DFT results

antiperovskite AlLa3N by DFT (r2SCAN) -> atomic volume 26.5 Å3/atom
KPbAs [P63/mmc] by DFT (PBEsol) -> atomic volume 33.8 Å3/atom
VHf3N4 [Pm-3m, #221] by DFT (PBEsol) (remark: not the ground state) -> atomic volume 10.9 Å3/atom
V [Im-3m, #229], under 3 GPa by DFT-LDA -> atomic volume 12.5 Å3/atom [expt.: V (Im-3m) at ambient pressure: volume = 13.85 Å³/atom (300 K, diffraction)]
α-Sn [Fd-3m, #227], under biaxial strain of -0.8% in the (110) plane by GFN1-xTB (tight binding) -> atomic volume 34.1 Å3/atom [expt.: unstrained Sn (Fd-3m): volume = 34.19 Å³/atom (diffraction)]
zinc-blende AlAs by DFT (r2SCAN) -> atomic volume 22.9 Å3/atom [expt.: volume = 22.67 Å³/atom (diffraction)]
CdMgGe2O6 [R3, #146] by PET-OMAD-S (machine-learned potential) -> atomic volume 10.5 Å3/atom
rock-salt LaP [Fm-3m], at 8 GPa by DFT (r2SCAN) -> atomic volume 25.6 Å3/atom [expt.: LaP (Fm-3m) at ambient pressure: volume = 27.18 Å³/atom (diffraction)]
Pb [Fm-3m] by PET-OMAD-S (machine-learned potential) -> atomic volume 30.1 Å3/atom [expt.: volume = 30.33 Å³/atom (diffraction)]
AlNbCN [P3m1] by AM05 -> atomic volume 12.4 Å3/atom
AlTi2N [P63/mmc, #194], under biaxial strain of +1% in the (0001) plane by DFT (PBE) -> atomic volume 13.4 Å3/atom
AlB2-type ZrB2 [P6/mmm, #191], uniaxial [11-20] strain of +1.6% by rev-vdW-DF2 -> atomic volume 10.4 Å3/atom [expt.: unstrained ZrB2 (P6/mmm): volume = 10.18 Å³/atom (diffraction)]
NaCl-type BaSe, under biaxial strain of +0.5% in the (001) plane by r²SCAN+D4 -> atomic volume 36.7 Å3/atom [expt.: unstrained BaSe (Fm-3m): volume = 35.94 Å³/atom (diffraction)]
Al2SbP [P-4m2, #115] by DFT (PBE) -> atomic volume 25.1 Å3/atom
cubic LuH2 by PBE+D3(BJ) -> atomic volume 10.2 Å3/atom [expt.: volume = 10.62 Å³/atom (diffraction)]
macedonite (TiPbO3), under biaxial strain of -2% in the (001) plane by DFT (PBEsol) -> atomic volume 13.0 Å3/atom [expt.: unstrained TiPbO3 (P4mm): volume = 12.63 Å³/atom (diffraction)]